Computed values

Within r2SCAN+D3(BJ), SrBi$_{2}$O$_{4}$ (C2/m, No. 12) is found to have an a-axis length of 19.27 Å, a b-axis lattice constant of 4.329 Å, a lattice parameter c of 6.036 Å, a density of 7.529 g/cm³, a nearest-neighbor distance averaged over all atoms of 2.126 Å and a ∠(a, c) of the conventional cell of 93.91 °. In the lab, SrBi2O4 (C2/m) shows a = 19.301, b = 4.356, c = 6.105 Å (X-ray powder diffraction, on the paper's own axes) and a density of 7.392 g/cm³ (from XRD lattice parameters). Cu$_{3}$TaS$_{3}$Te (R3m, No. 160) (applied [0001]–[1$\bar{1}$00] shear of +2.25%) was studied in PBEsol, where its E$_{strained}$ − E$_{unstrained}$ equals 1.184 meV/atom and its shear stress τ equals 0.795 GPa. Within SCAN+rVV10, BeMg$_{3}$Te$_{4}$ (Cm, No. 8) ([010] axis strained uniaxially by -1%) is found to have an E$_{strained}$ − E$_{unstrained}$ of 0.463 meV/atom and a uniaxial stress σ (positive in tension) of -0.483 GPa. GdTeSe$_{2}$O (P4/nmm, No. 129) (applied [100]–[001] shear of +1.2%) was studied in HSE06, where its computed bandgap energy equals 0.00 eV. Pb2FeO2F2 (I4/mmm) was studied in r2SCAN, where its density equals 8.263 g/cm³, its nearest-neighbor distance averaged over all atoms equals 2.313 Å, its a-axis length equals 4.024 Å, its lattice parameter c equals 13.41 Å and its ⟨d⟩ from the Pb site to its 8 NNs equals 2.621 Å. SrMo$_{2}$Si$_{2}$C (P4/mmm, No. 123) was studied in rev-vdW-DF2, where its near-Fermi-level density of states (DOS, window half-width ≈ 0.4 eV) equals 0.476 states/eV per atom. Within PBEsol, Ti$_{3}$Co$_{2}$Cu (P$\bar{3}$m1, No. 164) is found to have a near-Fermi-level density of states (DOS, window half-width ≈ 0.2 eV) of 1.052 states/eV per atom, a spin polarization near E$_{F}$ of 18.76 %, a VRH shear modulus G of 47.72 GPa, a VRH-averaged elastic modulus E of 131.1 GPa, an elastic stiffness c11 of 244.9 GPa and an elastic stiffness c12 of 143.5 GPa. Within r2SCAN, PbGeSi$_{8}$ (R3m, No. 160) (remark: without LO-TO splitting) is found to have an ω$_{max}$(Γ) of 492 cm^-1. Within HSEsol, Zn$_{4}$SeSPo$_{2}$ (I$\bar{4}$, No. 82) is found to have a minimum optical phonon frequency ω$_{min}$ at the Γ point (imaginary modes negative) of 52.34 cm^-1. Within SOGGA, CsAlTe$_{2}$ (C2, No. 5) is found to have an average electron effective mass of 0.75 m_e. Mg$_{3}$ZnO$_{2}$S$_{2}$ (C2, No. 5) was studied in rMS-RPBEl (remark: doubtful: it includes the strain energy of another functional's geometry), where its excess enthalpy over a mechanical mixture of I$\bar{4}$2d Zn$_{2}$OS and I$\bar{4}$2d Mg$_{2}$OS equals -4.539 meV/atom. AlCu3 (R-3m) was studied in MACE-MPA-0 (machine-learned potential), where its highest Γ-point phonon frequency of the simulation cell equals 283.1 cm^-1. Ag$_{2}$InSn (Amm2, No. 38) was studied in SevenNet-l3i5 (machine-learned potential), where its minimum optical phonon frequency ω$_{min}$ at the Γ point (imaginary modes negative) equals 36.93 cm^-1. Nb3Ru (P4/mmm) was studied in PBEsol, where its resistivity ρ at 300 K equals 8.5 μΩ-cm. Within r2SCAN, MoRuIrO$_{6}$ (P3m1, No. 156) (+1% isotropic strain within the (0001) plane) is found to have a near-Fermi-level density of states (DOS, window half-width ≈ 0.2 eV) of 0.245 states/eV per atom, a spin polarization near E$_{F}$ of 12.34 %, a largest on-site spin moment of 1.363 Bohr magnetons, an E$_{strained}$ − E$_{unstrained}$ of 3.295 meV/atom and an average in-plane stress (σ$_{xx}$ + σ$_{yy}$)/2 (tensile > 0) of 5.388 GPa. Within MS-B86bl, In3P2As (P-3m1) (remark: doubtful: it includes the strain energy of another functional's geometry) is found to have a formation energy from the elements of 0.03 eV atom⁻¹.